Within DFT-HSE06, rutile tin dioxide is found to have a shear modulus of a randomly oriented polycrystal of 101 GPa, a tensile modulus (isotropic) of 262 GPa, an effective isotropic Poisson ratio of 0.294, an elastic constant C11 of 259 GPa, an elastic constant C12 of 174 GPa and an elastic constant C13 of 156 GPa. When it is measured, the shear modulus is 101 GPa (single crystal, Voigt-Reuss-Hill average of ultrasonic elastic constants), the Young's modulus is 233 GPa, the Poisson's ratio is 0.29 (single crystal, Voigt-Reuss-Hill average of ultrasonic elastic constants), the C11 is 262 GPa (single crystal, ultrasonic pulse superposition), the C12 is 177.2 GPa (single crystal) and the C13 is 155.5 GPa (cassiterite (rutile structure), 298 K).
Within vdW-DF3-opt2, MgCu2-type GdAl₂ is found to have a unit-cell edge length a of 7.869 Å. Experimentally, it has a = 7.9 Å (Cu2Mg type).